Simulation summary

## CsRbGa2Br8 [R-3]
r2SCAN+rVV10 results
volume: 36.1 Å³/atom

## GdSi2 [I41/amd]
DFT (r2SCAN) results
volume: 19.4 Å³/atom

## orthorhombic LiPaSe4Zr [No. 74]
r2SCAN+rVV10 results
volume: 26.0 Å³/atom

## orthorhombic Ca2CuIr2 [No. 71]
DFT (r2SCAN) results
volume: 20.1 Å³/atom

## Ce2Ni5B4 [C2/m]
DFT (r2SCAN) results
volume: 12.2 Å³/atom

## tetragonal Cu2MoSe4 [No. 121]
r2SCAN+rVV10 results
volume: 23.2 Å³/atom

## rhombohedral CoLa6Ru [No. 148]
DFT (r2SCAN) results
volume: 33.7 Å³/atom

## hexagonal Ba3LiO9Os2 [No. 194]
DFT (r2SCAN) results
volume: 13.7 Å³/atom
experiment: volume 13.75 Å³/atom (diffraction)

## monoclinic ClF6Na [No. 12]
r2SCAN+rVV10 results
volume: 12.6 Å³/atom

## monoclinic BiGaIn [No. 11]
r2SCAN+rVV10 results
volume: 25.6 Å³/atom

## orthorhombic Bi2InPd8 [No. 71]
DFT (r2SCAN) results
volume: 17.7 Å³/atom

## orthorhombic ordered Hf0.125Zr0.625Ti0.25 [No. 71]
DFT (r2SCAN) results
volume: 21.8 Å³/atom

## RhPdGe2 [P21/m]
DFT (r2SCAN) results
volume: 15.6 Å³/atom

## tetragonal As4Ge2Sn [No. 111]
r2SCAN+rVV10 results
volume: 24.6 Å³/atom

## CaAl [I4/mmm]
DFT (r2SCAN) results
volume: 25.8 Å³/atom

## Li12PuN6 [R-3]
DFT (r2SCAN) results
volume: 10.4 Å³/atom